First-principles data

K2PtCl6-type Cl$_{6}$MnRb$_{2}$
functional: DFT (PBE)
maximum local magnetic moment: 2.76 Bohr magnetons
net magnetization: 0.00 T
energy gain of the FM state over the most stable alternative spin configuration: -3 meV per magnetic atom

AgI in Pnma, orthorhombic
functional: r2SCAN meta-GGA
ΔH$_{f}$: -0.28 eV/atom
measured: AgI (phase not stated): formation enthalpy = -61.84 kJ/mol (298 K)

chalcopyrite MgSiN2 in I-42d
functional: HSE06 hybrid DFT
ΔH$_{f}$: -1.22 eV/atom

CuKO$_{2}$ in Cmcm, orthorhombic
functional: r2SCAN meta-GGA
volume per atom: 17.3 Å3/atom
measured: volume = 17.39 Å³/atom (diffraction)

AgCl$_{4}$Hg in P2$_{1}$/c, monoclinic
functional: r²SCAN+rVV10
total DOS at the Fermi energy: 0.193 per eV per atom

orthorhombic O$_{3}$Sb$_{2}$ in Pccn, orthorhombic, nonmagnetic calculation
functional: r²SCAN+rVV10
modulus of rigidity: 29.9 GPa
E-modulus: 68.9 GPa

orthorhombic AsCa$_{3}$N
functional: DFT (PBE)
volumetric mass density: 3.21 g/cm3
decomposition energy ΔE$_{d}$ (compound minus competing phases): -133 meV atom⁻¹
cohesive energy: 3.89 eV/atom

AlCr in Pm$\bar{3}$m, cubic
functional: r2SCAN meta-GGA
calculated bandgap: 0.00 eV

TiMoAs2 in Pmc21
functional: r2SCAN meta-GGA
ΔH$_{f}$: -0.66 eV/atom

CsCd2Se3 in P41212
functional: r²SCAN+rVV10
magnetization M: 0.00 Bohr magnetons per atom

HgSnSr$_{2}$ in Fm$\bar{3}$m, cubic
functional: r²SCAN with spin-orbit coupling
r²SCAN band gap including spin–orbit coupling: 0.00 eV

CuF$_{6}$Na$_{4}$ in P$\bar{1}$, triclinic
functional: HSE06 hybrid DFT
ΔH$_{f}$: -2.55 eV/atom